Calculated properties

Within GGA-PBEsol, half-Heusler LuAuSn (keeping the ScAuSn lattice) (remark: doubtful: the gap is so narrow that the bands may be crossed or inverted) is found to have a theoretical smallest direct gap of 1.448 eV.

defect chalcopyrite HgAl$_{2}$Se$_{4}$ was studied in PBEsol+D3, where its volume equals 25 Å³ per atom. Experimentally, it has a volume of 24.99 Å³/atom (diffraction).